Computed values

Q: What does HSE12s give for K2AlGaSe4 (space group C2) (C2 order with 33% unlike pairs)?
A: The calculated energy gap is 3.62 eV.

Task: estimate the HSE06 result for Sr2ZrPbO6 (space group C2/m).
Answer: calculated energy gap 3.79 eV

Q: What does PBE0 give for Cd5OTe4 (space group I-4m2, No. 119)?
A: The calculated energy gap is 1.78 eV.

Q: What does HSE06 give for MnPSr (space group P4/nmm, No. 129)?
A: The calculated energy gap is 0.00 eV.

Q: What does r2SCAN give for AgGdMg2 (space group I4/mmm, No. 139) (at 4.5 GPa)?
A: The calculated energy gap is 0.00 eV.

Q: What does rev-vdW-DF2 give for ZrTeS4 (space group P2/m)?
A: The calculated energy gap is 0.99 eV.

Task: estimate the HSE06 result for Au2GaRhSc4 (space group R-3m, No. 166).
Answer: calculated energy gap 0.00 eV

Task: estimate the r2SCAN result for La3OZn (space group Pm-3m, No. 221).
Answer: calculated energy gap 0.00 eV

Task: estimate the r2SCAN-L result for C4MoSiW2 (space group P3m1, No. 156) (-3% biaxial strain in the (0001) plane, other dimensions held).
Answer: calculated energy gap 0.00 eV

Q: What does HSE06 give for AsIn3NSb (space group Cm, No. 8) (Cm order with 67% unlike pairs)?
A: The calculated energy gap is 0.00 eV.

Task: estimate the HSE06 result for CO2 (space group P42/mnm, No. 136) (at 4 GPa).
Answer: calculated energy gap 8.54 eV

Q: What does MS2 give for GeSi5 (space group P2/c, No. 13)?
A: The calculated energy gap is 0.96 eV.

Task: estimate the HSE06+D3(BJ) result for At3P (space group R-3, No. 148) (-0.75% biaxial strain in the (0001) plane).
Answer: calculated energy gap 2.21 eV

Q: What does DD-RSH-CAM give for Cl2O2U (space group R-3m, No. 166)?
A: The calculated energy gap is 5.80 eV.

Task: estimate the rVV10 result for La2Sb2Te3 (space group R-3m, No. 166).
Answer: calculated energy gap 0.00 eV

Q: What does LDA give for 2H-Te2W (at 3 GPa)?
A: The calculated energy gap is 0.57 eV.
When Te2W (Pmn21) is measured, the band gap is 0.07 eV (nanostructure, 1 layer, micro-focus laser ARPES at 30-40 K).